First-principles data

1. CoNiAl5 (#8): DFT-PBEsol atomic volume 13.6 A^3/atom
2. Cd6S3Se2Te (#12): DFT-r2SCAN near-Fermi-level density of states (DOS, window half-width ≈ 0.4 eV) 0.119 states/eV per atom
3. Ta5Co (#10): DFT-PBEsol atomic volume 16.4 A^3/atom
4. Ti2Ga (Cmcm): DFT-r2SCAN (remark: without LO-TO splitting) highest Γ-point phonon frequency 276 cm⁻¹
5. alpha-quartz germanium oxide, -3% biaxial strain in the (0001) plane: r2SCAN+D3(BJ) total (electronic + ionic) dielectric constant 6.2 [measured: unstrained GeO2 (P42/mnm): static permittivity = 14.5 (single crystal, in the basal plane, infrared reflectance)]
6. SnSi5 (#156): GFN1-xTB (tight binding) second-order elastic constant C44 30.38 GPa, Poisson's ratio (Hill) 0.298, HV (empirical estimate) 5.377 GPa, vL (polycrystal) 6.354 km/s, polycrystalline transverse sound velocity 3.408 km/s, θD^el 396.2 K
7. SrPtO3 (Imma): DFT-PBEsol lowest optical-branch frequency at the BZ center (negative for an imaginary mode) 57.03 cm⁻¹
8. δ-gallium(II) selenide (#186), +2% uniaxial strain along [11-20]: r2SCAN+D3(BJ) (remark: without LO-TO splitting) highest Γ-point phonon frequency 308 cm⁻¹ [measured: unstrained GaSe (ε, P-6m2): highest zone-centre phonon = 308 cm⁻¹ (298 K, A1' mode, Raman)]
9. lead metaniobate (#12), -1.5% biaxial strain in the (001) plane: r2SCAN+rVV10 atomic volume 14.4 A^3/atom [measured: unstrained PbNb2O6 (R3m): volume = 13.62 Å³/atom (diffraction)]
10. Y2Ru2Zn (Immm): r2SCAN+rVV10 atomic volume 19.6 A^3/atom
11. Zn2N (#58), on the lattice of Co2N: HSEsol calculated bandgap energy 0.00 eV
12. Cs2SrMnI6 (#225): DFT-PBEsol magnetization M 0.50 μ_B/atom
13. boron subphosphide (#166), at 5 GPa: HSEsol calculated direct band gap 3.424 eV
14. YRuIr (#74), -3% biaxial strain in the (001) plane: DFT-PBEsol calculated bandgap energy 0.00 eV
15. Ge3Si2C3 (#42): DFT-HSE06 calculated bandgap energy 0.92 eV
16. indium(I) iodide (#67): rVV10 density 5.183 g/cm3, mean nearest-neighbour distance 3.106 Å, lattice parameter a 6.057 Å, unit-cell edge length b 6.494 Å, c 7.875 Å, mean bond length between the In site and its 6 nearest neighbours 3.153 Å [measured: InI (phase not stated): density = 5.32 g/cm³ (orthorhombic)]
17. Cd2AuZn3 (#166): DFT (LDA) atomic volume 16.1 A^3/atom
18. Zr3Sc2Zn (#123): DFT-r2SCAN lattice parameter a 3.191 Å, c 12.95 Å, density 5.403 g/cm3, mean nearest-neighbour distance 3.055 Å
19. KAlSbH (#160), +2% biaxial strain in the (0001) plane: DFT-r2SCAN lattice parameter a 4.447 Å, c 18.91 Å, density 2.906 g/cm3, mean nearest-neighbour distance 2.210 Å, shortest bond length from K to its first coordination sphere 2.817 Å, first-shell K bond distance (max.) 2.817 Å
20. TiTaCuC (#160), on the lattice of TiTaAuC: DFT-r2SCAN mean nearest-neighbour distance 2.323 Å, mean bond length between the Cu site and its 13 nearest neighbours 3.019 Å
21. Hf3Fe2Ni (#123): DFT-HSE06 atomic volume 15.6 A^3/atom
22. Zr2Au2GaAl (#187): SG4 ΔHf -0.64 eV/atom
23. V2NbSi2 (P4/mbm): DFT (LDA) atomic volume 13.5 A^3/atom
24. ScAgSn (#216): PET-OMat-S (machine-learned potential) atomic volume 23.2 A^3/atom [measured: ScAgSn (P-62m): volume = 20.94 Å³/atom (293 K, diffraction)]